Simulation summary

rock-salt MgS (Fm-3m)
functional: PBE
volume: 17.8 Å³/atom
expt.: volume 17.61 Å³/atom (diffraction)